Computed values

Q: What does DFT-PBEsol give for wurtzite AlAs (-1% [0001] uniaxial strain)?
A: The cell volume per atom is 22.8 Å3/atom.
Measurements on unstrained AlAs (F-43m) find a volume of 22.67 Å³/atom (diffraction).

Q: What does HSE06+BSE give for CI3F3Si (No. 12) (at 4.5 GPa)?
A: The binding energy E_b of the lowest-energy direct exciton is 0.874 eV and the 589 nm refractive index with excitonic contributions included is 2.086.